Computed values

| crystal | symmetry | system | experimental value | functional | remark | result |
|---|---|---|---|---|---|---|
| ordered Zr$_{0.5}$Ti$_{0.5}$Se$_{2}$ | Cmmm | - | - | WC | - | ΔE$_{f}$ -1.13 eV atom⁻¹ |
| Cs2SnPCl | P-6m2 | - | - | PET-OMat-S (machine-learned potential) | - | incompressibility 18 GPa |
| TaNbTiSi$_{6}$ | P2 | - | - | r2SCAN | - | density of electronic states g(E) within roughly 0.2 eV on either side of the Fermi level 0.234 states/eV per atom |
| cubic CaTiO3 | Pm-3m | - | - | PBE | doubtful | hole effective mass (harmonic mean over directions) 1.173 mₑ |
| chalcopyrite ZnSiAs$_{2}$ | I$\bar{4}$2d | (100) biaxial strain, ε = -1% | - | PET-MAD-S 1.6 (machine-learned potential) | - | strain energy 1.622 meV/atom; ⟨σ$_{∥}$⟩ (tension positive) -1.185 GPa |
| CdSiCS | P3m1 | - | - | PBE | - | ΔE$_{f}$ 0.09 eV atom⁻¹ |
| Sn$_{2}$CGe | Cm | - | - | PBE | doubtful: it includes the strain energy of another functional's geometry | ΔE$_{f}$ 0.64 eV atom⁻¹ |
| PbS | Cmcm | - | PbS (Fm-3m): formation enthalpy -100 kJ/mol (298 K) | vdW-DF2 | - | ΔE$_{f}$ -0.84 eV atom⁻¹ |
| HfTe$_{2}$ | P$\bar{3}$m1 | under 8 GPa | - | PBE+D3(BJ) | - | basal-plane ρλ 15.77 10⁻¹⁶ Ω m²; product of resistivity and electron mean free path along the c direction 47.01 10⁻¹⁶ Ω m² |
| GeSi$_{2}$N$_{4}$ | Pm | - | - | LDA | - | calculated band gap 3.86 eV |
| Nb$_{2}$MoSi$_{6}$ | C222 | (001) biaxial strain, ε = -2.25% | - | r2SCAN | - | calculated band gap 0.00 eV |
| beta-Si$_{3}$N$_{4}$ | - | (0001) biaxial strain, ε = +2.4% | - | PBEsol | - | strain perpendicular to the (0001) plane -0.890 % |
| Ru$_{2}$Pt | P$\bar{3}$m1 | - | - | PBEsol | - | average volume per atom 13.9 Å3/atom |
| RuAl$_{2}$ | I4/mmm | uniaxial strain ∥ [100]: +2%, transverse dimensions constant | - | PBE | - | lowest optical-branch frequency at the BZ center (negative for an imaginary mode) 236.1 cm-1 |
| SiP | - | isolated sheet, under an in-plane biaxial strain of -2% | - | PBEsol | doubtful: the result may have an error that comes from the set-up or the analysis | electron effective mass 0.35 mₑ |
| YRh$_{2}$ | Fd$\bar{3}$m | - | volume 17.56 Å³/atom (diffraction) | CHGNet 0.3.0 (machine-learned potential) | - | average volume per atom 18.1 Å3/atom |
| ordered AlSe$_{0.25}$S$_{0.75}$ | Pm | - | - | PET-MAD-S 1.6 (machine-learned potential) | - | lowest optical-branch frequency at the BZ center (negative for an imaginary mode) 69.47 cm-1 |
| BiMn$_{2}$SbO$_{6}$ | Cm | - | - | PET-OMat-S (machine-learned potential) | - | average volume per atom 13.5 Å3/atom |
| K$_{3}$NbO$_{8}$ | I$\bar{4}$2m | - | - | HSE06@PBE | - | calculated smallest direct gap 5.228 eV |
| Ca$_{3}$SiS | P3m1 | - | - | PBEsol | - | electron effective mass 0.43 mₑ |
| tetragonal perovskite BaTiO$_{3}$ | - | uniaxially strained by +0.5% along [001] | unstrained BaTiO3 (P4mm): volume 12.86 Å³/atom (diffraction) | PBE | - | average volume per atom 13.4 Å3/atom |
| Pb$_{4}$SnSe$_{5}$ | I4/mmm | (001) biaxial strain, ε = +1.6% | - | PBEsol | - | average volume per atom 28.8 Å3/atom |
| rock-salt PbTe | - | uniaxially strained by +0.5% along [001] | unstrained PbTe (rocksalt, Fm-3m): smallest direct gap 0.32 eV (300 K) | WC+SOC | - | calculated smallest direct gap 0.224 eV |
| TaC | P3m1 | under 8 GPa | - | r2SCAN | - | density of electronic states g(E) within roughly 0.4 eV on either side of the Fermi level 0.365 states/eV per atom |
| Zr$_{3}$VC$_{4}$ | Pm$\bar{3}$m | (110) biaxial strain, ε = -2% | - | r2SCAN | - | density of electronic states g(E) within roughly 0.2 eV on either side of the Fermi level 0.313 states/eV per atom; strain energy 16.89 meV/atom; ⟨σ$_{∥}$⟩ (tension positive) -11.33 GPa |
| ordered Hf$_{0.75}$Ti$_{0.25}$Se$_{2}$ | - | isolated sheet, uniaxial ΔL/L$_{0}$ = -0.5% along the in-plane direction orthogonal to a shortest lattice vector | - | PBE | - | average nearest-neighbor distance 2.635 Å; thickness between the outermost atoms 3.203 Å; minimum first-shell coordination distance d$_{min}$ of Hf 2.680 Å; largest Hf–ligand distance in the first coordination shell 2.684 Å; lateral strain ε$_{lat}$ (in-plane) 0.094 % |
| cubic CaF$_{2}$ | - | - | volume 13.59 Å³/atom (diffraction) | PBE | - | average volume per atom 13.9 Å3/atom |
| ZrPtS$_{4}$ | P2/c | under 1 GPa | - | PBE+D3(BJ) | - | lattice constant a 5.575 Å; cell parameter along the b axis 6.855 Å; c 6.137 Å; crystallographic density D$_{x}$ 5.872 g/cc; average nearest-neighbor distance 2.437 Å; minimum first-shell coordination distance d$_{min}$ of S 2.395 Å |
| W2TiSnS8 | P-6m2 | - | - | rev-vdW-DF2 | - | ΔE$_{f}$ -0.80 eV atom⁻¹ |
| SnGeSeTe | Pmm2 | - | - | PBEsol | - | ΔE$_{f}$ -0.21 eV atom⁻¹ |
| MgS | P6$_{3}$mc | - | MgS (Fm-3m): volume 17.61 Å³/atom (diffraction) | PBEsol+D3 | - | average volume per atom 22.5 Å3/atom |
| IrPtSi$_{2}$ | P2$_{1}$/m | (010) biaxial strain, ε = +2% | - | LDA | - | density of electronic states g(E) within roughly 0.2 eV on either side of the Fermi level 0.200 states/eV per atom; strain energy 12.40 meV/atom; ⟨σ$_{∥}$⟩ (tension positive) 6.236 GPa |